LuCu4In (F-43m): calculated and measured properties

### Lattice constant a
| source | value | notes |
|---|---|---|
| r2SCAN meta-GGA | 7.105 Å | calculated |
| DFT (PBEsol) | 7.064 Å | calculated |
| experiment | 7.149 Å | polycrystal, X-ray diffraction |
| experiment | 7.148 Å | powder XRD |

### Debye temperature
| source | value | notes |
|---|---|---|
| PET-OMat-S (machine-learned potential) | 313.4 K | calculated |
| BEEF-vdW | 310.3 K | calculated |
| r2SCAN meta-GGA | 335.3 K | calculated |
| experiment | 305 K | calorimetric, relaxation calorimetry |